DFT results

PET-OMat-S (machine-learned potential) run on Sn2NiCuAg4 (Pm) finished: bulk modulus = 80 GPa
GGA-PBEsol run on full-Heusler GaCo2Fe finished: energy of formation = -0.25 eV/atom; vs experiment: formation enthalpy = -103.2 kJ/mol (powder, 298 K, high-temperature direct synthesis calorimetry)
r²SCAN run on CdLi4N2 (C2/m), +2.4% (0001) biaxial strain finished: onset of strong absorption (10 per μm) = 2.263 eV, reflectance at 589 nm = 28.01 %, refractive index at 589 nm = 3.230, refractive index at 193 nm = 1.430, extinction coefficient at 193 nm = 1.118
Tersoff (force field) run on 15R-SiC, [11-20]–[1-100] shear strain: +2.25% finished: energy relative to the unstrained cell = 3.404 meV/atom, shear stress = 4.801 GPa
GGA-PBEsol run on Pb4SnS3Se2 (I4/mmm) finished: bulk modulus = 57 GPa
r²SCAN run on ZnSiO3 (Ibam), under uniaxial strain of +1% in the [001] direction finished: mean electronic relative permittivity = 2.577, long-wavelength refractive index (mean over directions) = 1.605; vs experiment: unstrained ZnSiO3 (amorphous): refractive index = 1.65 (at 589 nm)
GGA-PBEsol run on GaNb3N (Cmcm), -1.6% (001) biaxial strain finished: volume = 14.0 Å³/atom
GGA-PBEsol run on Pd2B (I4/mcm) finished: energy of formation = -0.15 eV/atom
GGA-PBEsol run on Ga2Ir2Ca (P4/mbm) finished: energy of formation = -0.52 eV/atom
DFT-LDA run on NaTaO3 (Fd-3m) finished: volume = 13.7 Å³/atom; vs experiment: NaTaO3 (Pnma): volume = 12.54 Å³/atom (diffraction)
r2SCAN+D3(BJ) run on HfPt2Se4Te2 (Cm), -1% biaxial strain in the (001) plane finished: volume = 24.2 Å³/atom
HSE run on ordered GeS0.4Se0.6 (I4/mmm) finished: calculated smallest direct gap = 0.152 eV
HSE06+D3(BJ) run on InSbS3 (P3m1) finished: calculated band gap = 1.28 eV
GGA-PBEsol run on ZrAgZn (P-62m) finished: lowest optical phonon at the zone centre (negative if imaginary) = 72.42 cm⁻¹
r²SCAN run on AgZrHf (P4/mmm) finished: volume = 20.8 Å³/atom
N12-SX run on Fe7InN2 (P4/mmm) finished: calculated band gap = 0.00 eV
r2SCAN+D3(BJ) run on Ge3S4Te2 (P3m1) finished: volume = 22.2 Å³/atom
r2SCAN+D3(BJ) run on AsP3 (R3m), -1.5% biaxial strain in the (0001) plane (remark: doubtful) finished: energy relative to the unstrained cell = -6.147 meV/atom
GGA-PBEsol run on Cu2USi2 (P4/nmm) finished: density = 9.204 g/cm³, mean distance to the nearest neighbour = 2.457 Å, lattice constant a = 3.992 Å, lattice constant c = 9.540 Å, mean distance from the Cu site to its first shell of neighbours = 2.345 Å
DD-r2SCANH run on ordered Hf0.75Ti0.25O2 (Cmmm), in the unit cell of Hf3ZrO8 finished: calculated band gap = 3.41 eV
GGA-PBEsol run on Al2Ga2As3Sb (R3m) finished: energy of formation = -0.27 eV/atom
PBEsol+SOC run on In4Pt4Co4Zr3Hf (P-43m) finished: density of states within about 0.4 eV of the Fermi level = 0.680 states/eV per atom, largest spin moment on one atom = 1.239 μB, largest orbital moment on one atom, in size = 0.065 μB
rev-vdW-DF2 run on RuO4 (C2/c), -1% (001) biaxial strain finished: energy relative to the unstrained cell = 0.508 meV/atom, mean in-plane stress, positive in tension = -0.317 GPa
vdW-DF2 run on Sb2SSeTe (C2/m), -3% (100) biaxial strain finished: energy relative to the unstrained cell = 14.15 meV/atom, mean in-plane stress, positive in tension = -2.401 GPa